Compound	Symmetry	Case	Method	Remark	Result	measured
rhombohedral GaF3	-	-	DFT (PBEsol)	-	cell parameter a 4.963 Å; unit-cell parameter c 13.29 Å	a = 5.012, c = 12.99 Å (293 K, diffraction)
NaCl-type SrS(110) surface	-	10.7 Å film	PBE0@PBE	-	calculated direct band gap 3.644 eV	bulk SrS (NaCl structure, Fm-3m): smallest direct gap = 4.83 eV (2 K, at X)
ordered CuTe0.5Se0.5(11-20) surface	P-6m2	8.1 Å film	DFT (PBE)	-	surface formation energy 0.11 J/m²	-
ZrSnS2Se2	P2/m	-	rev-vdW-DF2	-	enthalpy of formation -0.89 eV atom⁻¹	-
Sb2Se3	Pnma	sheet, 2 layers	RPBE+D3	-	ionization potential (IP) 4.68 eV	Sb2Se3 (orthorhombic, Pbnm setting, Pnma): ionisation energy = 5.13 eV ((100) face, XPS valence band edge and secondary electron cut-off)
hafnium platinum nickel germanide (Hf2PtNiGe2)	P-4m2	substitutional gold on the nickel site (AuNi), 1 in 4	SevenNet-0 (machine-learned potential)	-	substitutional energy 0.94 eV	-
lanthanum telluride (La8Te)	P-62m	neutral vacant lanthanum site (VLa) (12-fold site), 27-atom cell, Te-rich	DFT (PBE)	doubtful: it includes the strain energy of another functional's geometry	formation energy 0.69 eV	-
1T-PtTe2(10-10) surface	-	7.0 Å film	DFT (PBE)	-	average nearest-neighbor distance 2.665 Å; film thickness (nucleus to nucleus) 5.412 Å; shortest interatomic distance 2.664 Å	-
ordered Ge0.9Si0.1	Cm	neutral vacant germanium site (VGe) (site 1 of 9), 30-atom cell, Si-rich	r2SCAN meta-GGA	doubtful	formation energy 2.55 eV	-
cubic SrTiO3	-	substitutional zirconium on the titanium site (ZrTi), 1 in 7	PET-OMat-S+D3(BJ) (machine-learned potential)	-	substitutional energy -0.43 eV	-
LaNbO4	I41/a	(001) surface, 11.7 Å film	r2SCAN meta-GGA	-	calculated direct band gap 4.482 eV	bulk LaNbO4 (monoclinic fergusonite, C2/c): band gap = 4.35 eV (powder, UV-vis diffuse reflectance)
nickel boride (Ni2B)	I4/mcm	(100) face, 7.5 Å film	DFT (PBEsol)	doubtful: it includes the strain energy of another functional's geometry	surface formation energy 3.15 J/m²	-
FeCoPt2	Pmmm	(110) surface, 4.4 Å film	DFT (PBEsol)	-	magnetic moment 1.50 μ_B/atom	-
ruthenium palladium nickel germanide (RuPd2NiGe2)	P-4m2	(001) face, 19.5 Å film	DFT-LDA	-	DOS near E_F (about ±0.2 eV) 0.922 states/eV per atom	-
lead bromide (PbBr2)	P6_3mc	2D form, 3 layers	HSE03	doubtful	ionization potential (IP) 7.44 eV	-
Co3Al8	C2/m	(100) surface, 12.1 Å film	DFT-LDA	-	DOS near E_F (about ±0.2 eV) 0.384 states/eV per atom	-
SnBiSbTe4	R3m	-	optB88-vdW	doubtful: the gap is so narrow that the bands may be inverted	conduction-band effective mass 0.11 m0	-
β-MoB	Cmcm	(001) surface, 4.6 Å film	r2SCAN meta-GGA	doubtful: it includes the strain energy of another functional's geometry	surface formation energy 3.54 J/m²	-
NbP	I41md	-	r2SCAN meta-GGA	-	cell volume per atom 16.0 Å³/atom	-
barium strontium titanium oxide (Ba2SrTi3O9)	Amm2	substitutional cesium on the barium site (CsBa) (site 1 of 2), 1 in 4	vdW-DF2	doubtful: it includes the strain energy of another functional's geometry	substitutional energy 5.05 eV	-
In2Al3GaN6	Cm	-	DFT (PBEsol)	doubtful: it includes the strain energy of another functional's geometry	mixing enthalpy with respect to Cm InGa2N3 and Cm InAl2N3 0.381 meV/atom	-
MnP-type ZrTe	Pnma	-	DFT (PBE)	-	cell parameter a 7.423 Å; unit cell dimension b 3.802 Å; unit-cell parameter c 7.030 Å; ρ_calc 7.325 g/cm^3; average nearest-neighbor distance 2.892 Å; shortest interatomic distance 2.892 Å	a = 7.391, b = 3.772, c = 6.943 Å (293 K, diffraction, on the paper's own axes)
CoMnCTe	Pmn2_1	-	SevenNet-l3i5 (machine-learned potential)	-	K_0 106 GPa	-
MoWSe4	-	sheet	DFT (PBE)	-	ionization potential (IP) 5.12 eV	-